Simulation summary

With GGA-PBEsol, we obtain for W5MoN6 [P3m1] a cell volume per atom of 12 Å3/atom.
With PET-MAD-S 1.6 (machine-learned potential), we obtain for YScAl6 [P4/mmm] a cell volume per atom of 18 Å3/atom.
With GGA-PBEsol, we obtain for Rb3TaTe4 [I-43m] a cell volume per atom of 41 Å3/atom.
Calculations on TiTaNbN3 [P3m1] (at a pressure of 9 GPa) with r²SCAN yield a cell volume per atom of 10 Å3/atom.
With r²SCAN, we obtain for Sn2SeSO10 [C2] (at a pressure of 3 GPa) a cell volume per atom of 13 Å3/atom.
With MACE-MPA-0 (machine-learned potential), we obtain for KNaPuCl6 [Cm] a cell volume per atom of 34 Å3/atom.
With rMS-RPBEl, we obtain for ScPtAuCu [Pmmm] a cell volume per atom of 16 Å3/atom.
With HSE06+D3, we obtain for C6H6N4O2 [P-1] (under biaxial strain of -3% in the (001) plane) a cell volume per atom of 9 Å3/atom. Experimentally, unstrained C6H6N4O2 (P-1) has a volume of 9.31 Å³/atom (153 K, diffraction).
Calculations on TiMo2Ru3 [P-6m2] with GGA-PBEsol yield a cell volume per atom of 14 Å3/atom.
With HSE06+D3, we obtain for TiBr2Cl [Amm2] (-0.5% biaxial strain in the (100) plane) a cell volume per atom of 28 Å3/atom.
With GGA-PBEsol, we obtain for TiVPt14 [Imm2] a cell volume per atom of 15 Å3/atom.
With EAM (force field), we obtain for Co2Ag2Cu3 [R3m] (at a pressure of 3 GPa) a cell volume per atom of 13 Å3/atom.
With PET-MAD-S 1.6+D3(BJ) (machine-learned potential), we obtain for Be2Cd3SSe4 [Imm2] a cell volume per atom of 22 Å3/atom.
Calculations on Co2NiCu2Al5 [Cm] with MACE-MPA-0 (machine-learned potential) yield a cell volume per atom of 13 Å3/atom.
With PET-OMat-S (machine-learned potential), we obtain for Sn2Cd3Se3Te2 [R3m] a cell volume per atom of 36 Å3/atom.
With rev-vdW-DF2, we obtain for In3B3N4P2 [P3m1] a cell volume per atom of 13 Å3/atom.
Calculations on I2Br [C2] (-0.5% strain applied along the [100] axis) with HSE06+D3 (remark: doubtful: it relaxed to a cell whose proportions differ from the given one's by over 8%) yield a cell volume per atom of 45 Å3/atom.
Calculations on C5H4O3 [P21/c] with MACE-MPA-0+D3(BJ) (machine-learned potential) (remark: doubtful: it relaxed to a cell whose proportions differ from the given one's by over 8%) yield a cell volume per atom of 11 Å3/atom. When it is measured, the volume is 10.32 Å³/atom (293 K, diffraction).
Calculations on Mo3Cr2 [P4/mmm] with OFR2 yield a cell volume per atom of 14 Å3/atom.
Calculations on Fe7Pt2Co5 [P4/mmm] with GGA-PBEsol yield a cell volume per atom of 12 Å3/atom.
With r²SCAN, we obtain for InGaTe2 [I4/mcm] a cell volume per atom of 31 Å3/atom.
With MACE-MPA-0 (machine-learned potential), we obtain for SiGe4 [R-3m] a cell volume per atom of 23 Å3/atom.
Calculations on TiIrCu4 [F-43m] (under biaxial strain of +2.4% in the (001) plane) with LDA yield a cell volume per atom of 12 Å3/atom.
Calculations on magnesium titanate perovskite [Pnma] with MACE-MPA-0 (machine-learned potential) yield a cell volume per atom of 10 Å3/atom. In experiments on MgTiO3 (R-3), the volume is 10.26 Å³/atom (diffraction).